With SevenNet-0+D3(BJ) (machine-learned potential), we obtain for LaYAl2O6 in I-42m, #121 (+1.6% [100] uniaxial strain, lateral dimensions fixed) a strain-induced change in total energy of 2.619 meV per atom and a σ_uniaxial (tensile > 0) of 4.877 GPa.
With optB88-vdW, we obtain for GeBiSbSe4 in I-4m2, #119 (remark: doubtful: it includes the strain energy of another functional's geometry) a heat of formation of -0.2 eV atom⁻¹.
With r²SCAN+rVV10, we obtain for GeBiSb3S7 in P3m1 (at 1 GPa) a theoretical Eg of 0.5 eV.
Calculations on rubidium auride in Pm-3m, #221 ((001) plane strained biaxially by +2.25%) with PET-OMat-S (machine-learned potential) yield a strain-induced change in total energy of 2.764 meV per atom and a mean biaxial stress (tension positive) of 0.527 GPa.
Calculations on Ir2Co3Ni in C2/m, #12 ([001] axis strained uniaxially by +2.4%) with SevenNet-0 (machine-learned potential) yield a strain-induced change in total energy of 3.707 meV per atom and a σ_uniaxial (tensile > 0) of 3.994 GPa.
With PBE, we obtain for CuWO3 in Pm-3m, #221 a DOS within ~0.2 eV of EF of 0.232 states/eV per atom.
Calculations on ordered In0.25Ga0.5Al0.25Se in P3m1, #156 ((0001) plane strained biaxially by -1%) with PET-MAD-S 1.6+D3(BJ) (machine-learned potential) yield a strain-induced change in total energy of 1.831 meV per atom and a mean biaxial stress (tension positive) of -1.168 GPa.
With revPBE, we obtain for ilmenite sodium antimonate in R-3, #148 ((0001) plane strained biaxially by +2.4%) a theoretical Eg of 1.9 eV. As measured, unstrained NaSbO3 (ilmenite, R-3) has a band gap of 3.6 eV.
Calculations on La3FeAl2O9 in P-3m1 (+5.4% shear strain between [1-100] and [11-20]) with PBE yield a shear stress of 5.766 GPa.
With PBE0, we obtain for double perovskite Ba2ScNbO6 in Fm-3m, #225 a theoretical Eg of 4.9 eV.
Calculations on tantalum(V) nitride in Imm2, #44 with LDA (remark: doubtful) yield a me* of 0.42 m_0.
Calculations on HfTiSe4 in P-3m1 with optB88-vdW yield a DOS within ~0.2 eV of EF of 0.198 states/eV per atom.
Calculations on wurtzite beryllium telluride in P63mc, #186 with PBE yield a theoretical smallest valence-to-conduction band gap at the same k-point of 2.794 eV. Measurements on BeTe (zinc blende, F-43m) find a smallest direct gap of 4.1 eV (300 K, optical reflection).
Calculations on RbTlPtI6 in F-43m with PET-OMat-S (machine-learned potential) yield a heat of formation of -0.7 eV atom⁻¹.
With PBE+U, we obtain for SrMn3Ir4O12 in Im-3, #204 a heat of formation of -1.6 eV atom⁻¹.
With LDA, we obtain for alpha-nickel(II) sulfide ((0001) plane strained biaxially by +3.6%) a theoretical Eg of 0.0 eV. In the lab, unstrained NiS (hexagonal NiAs-type, low-temperature phase, P63/mmc) shows a band gap of 0.15 eV (single crystal, optical reflectivity).
Calculations on AuAgSn8 in C222, #21 ((001) biaxial strain, ε∥ = +1.5%, ε⊥ = 0) with PBEsol yield a mean biaxial stress (tension positive) of 1.868 GPa.
Calculations on TaIrO4 in P21/c, #14 (at a pressure of 15 GPa) with r2SCAN yield a volume of 10 Å³ per atom.
Calculations on HfTiN in Cmmm (+3.6% uniaxial strain along [001]) with rVV10 yield a DOS within ~0.2 eV of EF of 0.481 states/eV per atom.
With PBE, we obtain for cubic strontium hafnate in Pm-3m, #221 (at a pressure of 5 GPa) a lattice parameter a of 4.116 Å, a crystal density of 7.478 g cm⁻³, an average nearest-neighbor distance ⟨dNN⟩ of 2.229 Å and a mean bond length between the Hf site and its 6 nearest neighbours of 2.058 Å. Experiment gives SrHfO3 (perovskite) at ambient pressure a density of 7.74 g/cm³ (from unit-cell volume). Experiment gives SrHfO3 (perovskite, Pm-3m) at ambient pressure a = 4.08 Å (cubic perovskite cell).
Calculations on PtCuSn2 in P-3m1 with optB86b-vdW yield a volume of 20 Å³ per atom.
With r²SCAN+rVV10, we obtain for sodium lanthanum titanate in P4/mmm, #123 (remark: doubtful: it includes the strain energy of another functional's geometry) a heat of formation of -3.4 eV atom⁻¹.
With PBE, we obtain for NbBGe2 in R3m (at 10 GPa) a DOS within ~0.2 eV of EF of 0.317 states/eV per atom and a mean Fermi speed of 6.685 10⁵ m/s.
Calculations on zirconium disulfide in P-3m1, #164 ((0001) plane strained biaxially by -2.25%) with GW (G0W0 from PBE) yield a theoretical Eg of 1.3 eV. Measurements on unstrained ZrS2 (1T octahedral layered, P-3m1) find a band gap of 1.68 eV.